Computed values

## Ba3RhNbO7 [I4mm]
LDA results
remark: doubtful: it includes the strain energy of another functional's geometry
formation energy: -2.76 eV/atom

## Ca2SnPbO6 [P4/mmm]
MACE-MPA-0 (machine-learned potential) results
remark: without LO-TO splitting
highest zone-center phonon: 724 cm-1

## CrBr3, sheet, +1.5% biaxial strain in its plane
optB86b-vdW results
magnetic moment: 0.75 μB/atom

## RbBiTe2 [P6_3/mmc]
MACE-MPA-0 (machine-learned potential) results
elastic constant C44: 11.42 GPa
Poisson's ratio (Hill average): 0.262
longitudinal speed of sound in a polycrystal: 2.513 km/s
transverse speed of sound in a polycrystal: 1.427 km/s
elastic Debye temperature: 138.1 K

## MgO [R-3m], ε_biax = +1% in the (0001) plane
rigid-ion Morse (force field) results
energy relative to the unstrained cell: 2.112 meV/atom
mean in-plane stress, positive in tension: 3.467 GPa

## AuBiPF [P3m1]
revPBE+D3(BJ) results
density of states within about 0.2 eV of the Fermi level: 0.511 states/eV per atom
mean Fermi velocity: 5.279 10⁵ m/s

## CO2 [P6_222], P = 3 GPa
r2SCAN results
calculated band gap: 7.19 eV

## TaNb3As2Bi2 [Pmm2], +4.5% uniaxial deformation along [001]
WC results
energy relative to the unstrained cell: 14.23 meV/atom
uniaxial stress, positive in tension: 4.827 GPa

## BaGa2H2 [P-3m1], +3% uniaxial deformation along [0001]
PBEsol results
density of states within about 0.2 eV of the Fermi level: 0.069 states/eV per atom
energy relative to the unstrained cell: 1.903 meV/atom
uniaxial stress, positive in tension: 1.440 GPa

## ordered NbAs0.25P0.75 [Cc], Cc ordering, 50% unlike pairs
HSE03 results
remark: doubtful: the step to a band edge, which was taken from another method's bands, may not hold here
calculated band gap: 0.00 eV

## MgAl2S4, sheet
PBE+D3 results
mean in-plane Young's modulus of the sheet: 114.3 N/m

## MnNiAs2 [P-3m1], ε_biax = -2.4% in the (0001) plane
MACE-MPA-0 (machine-learned potential) results
remark: not the ground state
energy relative to the unstrained cell: 10.44 meV/atom
mean in-plane stress, positive in tension: -3.916 GPa

## Mn3Ru3In2C2 [P4mm]
MACE-MPA-0 (machine-learned potential) results
volume: 13.4 Å³/atom

## GaAl2NAs2 [P3m1]
PET-MAD-S 1.6 (machine-learned potential) results
elastic constant C44: 40.61 GPa
Poisson's ratio (Hill average): 0.300
Vickers hardness (empirical estimate): 6.268 GPa
longitudinal speed of sound in a polycrystal: 5.805 km/s
transverse speed of sound in a polycrystal: 3.102 km/s
elastic Debye temperature: 390.4 K

## Co10NiCu [P3m1]
WC results
density of states within about 0.4 eV of the Fermi level: 0.968 states/eV per atom
spin polarisation near the Fermi level: -56.96 %
largest spin moment on one atom: 1.718 μB

## Ag2TaNbO6 [R3], ε_biax = +2.4% in the (0001) plane
HSE06@PBE results
calculated smallest direct gap: 3.787 eV

## Ag5CuSn2 [Pmm2], ε_biax = -1% in the (010) plane
PBE results
density of states within about 0.2 eV of the Fermi level: 0.284 states/eV per atom
mean in-plane stress, positive in tension: -1.101 GPa

## ordered ZnSe0.5Te0.5 [R3m]
SevenNet-l3i5 (machine-learned potential) results
volume: 26.6 Å³/atom

## rocksalt LiCl, ε_biax = +4.5% in the (110) plane, all other strains zero
PBE results
calculated smallest direct gap: 5.936 eV
expt.: unstrained LiCl (NaCl structure, Fm-3m): band gap 9.5 eV (approximate value)

## Y3Ti2AlO9 [P-3m1]
PBE results
density of states within about 0.4 eV of the Fermi level: 0.330 states/eV per atom
spin polarisation near the Fermi level: 15.61 %
largest spin moment on one atom: 0.313 μB

## ordered PtGe0.5Si0.5 [Pmn2_1], ε_biax = +0.5% in the (010) plane
PBEsol results
density of states within about 0.2 eV of the Fermi level: 0.236 states/eV per atom
energy relative to the unstrained cell: 0.592 meV/atom
mean in-plane stress, positive in tension: 1.199 GPa

## SnVSeTe3 [P3m1]
PBE results
magnetic moment: 0.17 μB/atom

## AuSn2 [I4/mmm]
PBE results
volume: 24.3 Å³/atom
expt.: AuSn2 (Pbca): volume 23.88 Å³/atom (diffraction)

## LaAlSc2O6 [P-3m1]
SevenNet-0 (machine-learned potential) results
elastic constant C11: 172.6 GPa
elastic constant C12: 186.0 GPa
elastic constant C13: 112.7 GPa
elastic constant C33: 220.3 GPa
elastic constant C44: 63.46 GPa